Simulation summary

Tl-2212 (Tl₂Ba₂CaCu₂O₈) was studied in rVV10, where its atomic volume equals 15.2 A^3/atom. Experiment gives Tl2Ba2CaCu2O8 (I4/mmm) a volume of 14.52 Å³/atom (diffraction).
Within PBE+U, orthorhombic BaFe₂Se₃ (space group Pnma) is found to have an atomic volume of 27.4 A^3/atom. In the lab, it shows a volume of 25.21 Å³/atom (300 K, diffraction).
K3YF6 (space group P21/c) was studied in MS2, where its atomic volume equals 18.6 A^3/atom.
Within rVV10, D024 ZrPd₃ is found to have an atomic volume of 16.7 A^3/atom. In experiments on ZrPd3 (P63/mmc), the volume is 15.74 Å³/atom (diffraction).
Within DFT (r2SCAN), CaC2-type LuC₂ is found to have an atomic volume of 12.7 A^3/atom.
fluorite-type SrCl₂ was studied in vdW-DF3-opt2, where its atomic volume equals 27.8 A^3/atom. In experiments on it, the volume is 28.30 Å³/atom (diffraction).
orthorhombic Cr₃C₂ (space group Pnma) was studied in MACE-MPA-0 (a learned potential that was trained on PBE), at its own relaxed structure and not DFT's, where its atomic volume equals 8.6 A^3/atom. In experiments on Cr3C2 (Pnma), the volume is 8.98 Å³/atom (diffraction).
cubic Laves phase YIr₂ was studied in hybrid DFT (HSE06), where its atomic volume equals 17.7 A^3/atom. Experimentally, it has a volume of 17.75 Å³/atom (diffraction).
BaTm2ZnO5 (space group Pnma) was studied in r²SCANh, where its atomic volume equals 13.2 A^3/atom. Experimentally, it has a volume of 13.57 Å³/atom (diffraction).
Ba3GeS5 (space group Pnma) was studied in BEEF-vdW, where its atomic volume equals 28.9 A^3/atom. When it is measured, the volume is 27.49 Å³/atom (296 K, diffraction).
Within RPBE, cubic Ag₂MoO₄ is found to have an atomic volume of 16.0 A^3/atom. In the lab, it shows a volume of 14.45 Å³/atom (298 K, diffraction).
Hf5Sn3 (space group P63/mcm) was studied in revPBE+D3, where its atomic volume equals 21.3 A^3/atom. As measured, it has a volume of 21.79 Å³/atom (diffraction).